compound & space group & system & method & remark & calculated lowest direct bandgap [eV] & lab value \\
\hline
Ca3PCl3 & Pm-3m & - & PBE0 & - & 3.426 & - \\
PbFCl-type SrFCl & - & - & PBE0@PBE & - & 8.142 & - \\
rock-salt strontium telluride & - & +2.4% strain along the [001] axis, no transverse cell relaxation & HSE06 & - & 2.927 & unstrained SrTe (Fm-3m): smallest direct gap 3.6 eV (optical spectroscopy) \\
zinc metastannate & No. 62 & - & HSE06 & - & 3.063 & ZnSnO3 (R-3): optical gap 3.7 eV (at an unstated temperature, by optical absorption) \\
lithium indium oxide & No. 194 & - & PBEsol & - & 1.893 & - \\
H$_{2}$HfTeO$_{6}$ & No. 148 & - & GW (G₀W₀@PBEsol) & - & 4.914 & - \\
Pb2Hg3SeTe4 & Imm2 & +3.6% shear strain between [001] and [100] & HSE06 & - & 1.224 & - \\
Na$_{2}$SeO & No. 187 & - & HSE06@PBE & - & 1.333 & - \\
TiSi$_{2}$O$_{6}$ & No. 5 & biaxially strained by -1% in the (001) plane & HSE06 & - & 6.059 & - \\
ordered Zr$_{0.25}$Ti$_{0.75}$O$_{2}$ & No. 3 & +1.6% uniaxial deformation along [001] & HSE03 & - & 4.023 & - \\
InAlPSb & P3m1 & on the lattice of InGaPSb & PBE & doubtful: the gap is so narrow that the bands may be crossed or inverted & 0.055 & - \\
Pb$_{7}$S$_{4}$Se$_{3}$ & No. 166 & R$\bar{3}$m-type order, 43% pairs of dissimilar atoms & LDA & - & 0.226 & - \\
GeSi$_{2}$ & No. 164 & - & HSE06 & - & 1.785 & - \\
Ba2ZrS4 & I4/mmm & - & LDA & - & 0.447 & - \\
WMoS4 & - & sheet, +3.2% uniaxial strain along a shortest lattice vector, other dimensions held & PBEsol & - & 1.639 & - \\
ScAl$_{3}$C$_{3}$ & No. 194 & biaxially strained by +0.75% in the (0001) plane & HSEsol & - & 2.266 & - \\
BaNCSCl & No. 11 & +1.5% uniaxial deformation along [010] & PBE & - & 4.259 & - \\
Mo2S3Se & - & sheet, -2.4% biaxial strain in its plane & PBEsol & - & 1.697 & - \\
CaCdF4 & P4/mmm & on the lattice of CaMgF4 & HSE06@PBE & - & 6.839 & - \\
In3AlP2As2 & Cm & - & GW (G₀W₀@PBE) & - & 1.254 & - \\
ordered In$_{0.5}$GaAl$_{0.5}$O$_{3}$ & No. 146 & - & LDA & - & 2.848 & - \\
ScGaSi2O7 & C2 & on the lattice of ScInSi2O7 & mBJ & - & 5.564 & - \\
tetragonal lead titanate & No. 99 & - & HSEsol & - & 4.037 & - \\
B$_{4}$AlSbAs$_{4}$ & No. 8 & shear strain of +1.5% between the [010] and [001] directions & HSE06@PBE & - & 1.531 & - \\